{"compound": "F6 Pd1 Tl2", "space_group": "Fm-3m, cubic", "method": "DFT (PBEsol)", "lowest optical phonon at the zone centre (negative if imaginary) [cm⁻¹]": 39.05, "mean electronic relative permittivity": 3.135, "long-wavelength refractive index (mean over directions)": 1.770, "birefringence (extraordinary less ordinary index)": 0.000}
{"compound": "ScRuNiIn", "space_group": "F-43m", "method": "r2SCAN meta-GGA", "remark": "without LO-TO splitting", "highest zone-center phonon [cm-1]": 241}
{"compound": "w-BN", "space_group": "P63mc", "system": "-4.5% uniaxial strain along [11-20], other dimensions held", "method": "QSGW", "calculated band gap [eV]": 6.79, "expt.": "unstrained BN (h-BN, P63/mmc): band gap = 6.1 eV"}
{"compound": "Nb1 P1 Zr1", "space_group": "I4/mmm, tetragonal", "method": "DFT (PBEsol)", "bulk modulus [GPa]": 179}
{"compound": "Cd2 Cl2 S1", "space_group": "P-3m1, trigonal", "method": "HSE06+D3(BJ)", "volume [Å³/atom]": 22.3}
{"compound": "Ag2 As1 O8 P1 Sr2", "space_group": "Amm2, orthorhombic", "system": "-1% axial strain in the [010] direction", "method": "vdW-DF-cx", "calculated smallest direct gap [eV]": 2.339}
{"compound": "Rh1 Sb1", "space_group": "P2_13, cubic", "method": "HSE03", "volume [Å³/atom]": 18.2, "expt.": "Rh1 Sb1 (Pnma): volume = 18.26 Å³/atom (diffraction)"}
{"compound": "Li2Al2Se3Te", "space_group": "C2", "method": "AM05", "remark": "doubtful: it includes the strain energy of another functional's geometry", "formation energy [eV/atom]": -0.93}
{"compound": "Nb1 O1", "space_group": "Pm-3m, cubic", "system": "-0.5% axial strain in the [111] direction", "method": "r2SCAN meta-GGA", "volume [Å³/atom]": 12.5, "expt.": "unstrained Nb1 O1 (Pm-3m): volume = 12.44 Å³/atom (diffraction)"}
{"compound": "Fe2 Pd1", "space_group": "Cmmm, orthorhombic", "method": "r2SCAN meta-GGA", "remark": "doubtful: it relaxed to a cell whose proportions differ from the given one's by over 8%", "density of states within about 0.2 eV of the Fermi level [states/eV per atom]": 0.651, "spin polarisation near the Fermi level [%]": -61.24, "shear modulus (Hill average) [GPa]": 45.19, "Young's modulus (Hill average) [GPa]": 124.7, "largest spin moment on one atom [μB]": 3.150, "Poisson's ratio (Hill average)": 0.379}
{"compound": "Al2In2PAsSb2", "space_group": "Cm", "system": "-1.5% uniaxial strain along [100], other dimensions held", "method": "MACE-MPA-0 (machine-learned potential)", "energy relative to the unstrained cell [meV/atom]": 1.927, "uniaxial stress, positive in tension [GPa]": -1.464}
{"compound": "B1 Ga2 In1 Sb4", "space_group": "Pm, monoclinic", "system": "+3% (001) biaxial strain", "method": "MS-B86bl", "remark": "doubtful: the average over energy may be far from the value at the Fermi level itself, and can even change the other way", "density of states within about 0.2 eV of the Fermi level [states/eV per atom]": 0.069}
{"compound": "Cd4Zn2SeS3Te2", "space_group": "C2", "method": "revPBE0", "calculated band gap [eV]": 2.12}
{"compound": "Mn2 O6 Sn1 Zn1", "space_group": "R3, rhombohedral", "method": "r2SCAN meta-GGA", "formation energy [eV/atom]": -1.87}
{"compound": "Mg4 Se5 Zn1", "space_group": "I-4m2, tetragonal", "method": "DFT (PBEsol)", "hole mass (harmonic mean over directions) [m_e]": 0.493, "shear modulus (Hill average) [GPa]": 16.81, "Young's modulus (Hill average) [GPa]": 45.40, "elastic constant C11 [GPa]": 79.20, "elastic constant C12 [GPa]": 27.71}
{"compound": "Cs2AgRhCl6", "space_group": "Fm-3m", "method": "DFT (PBEsol)", "calculated band gap [eV]": 0.44}
{"compound": "C4 Nb1 W3", "space_group": "Cmm2, orthorhombic", "method": "r2SCAN meta-GGA", "electron-phonon coupling constant λ": 0.360, "electrons' mean free path at 300 K [nm]": 8.300}
{"compound": "Cd3 Hg2 S4 Te1", "space_group": "Imm2, orthorhombic", "method": "N12", "remark": "without LO-TO splitting", "highest zone-center phonon [cm-1]": 270}
{"compound": "As1 N1 Sc2", "space_group": "P4/mmm, tetragonal", "method": "HSE06 hybrid DFT", "formation energy [eV/atom]": -1.25}
{"compound": "CaPdF6", "space_group": "Fm-3m", "method": "GLLB-SC", "hole mass (harmonic mean over directions) [m_e]": 5.558}
{"compound": "Na5 P2 Rb1", "space_group": "P3m1, trigonal", "method": "r2SCAN meta-GGA", "formation energy [eV/atom]": -0.41}
{"compound": "Al2 Nb3 V3", "space_group": "I4mm, tetragonal", "method": "HSE06 hybrid DFT", "calculated band gap [eV]": 0.00}
{"compound": "Al3 Pt1 Ti2", "space_group": "P3m1, trigonal", "method": "HSE06 hybrid DFT", "volume [Å³/atom]": 16.2}
{"compound": "C4 Mo1 Si1 V2", "space_group": "P3m1, trigonal", "system": "-1.5% equibiaxial strain in (0001), other strain components zero", "method": "r2SCAN meta-GGA", "lowest optical phonon at the zone centre (negative if imaginary) [cm⁻¹]": 76.05}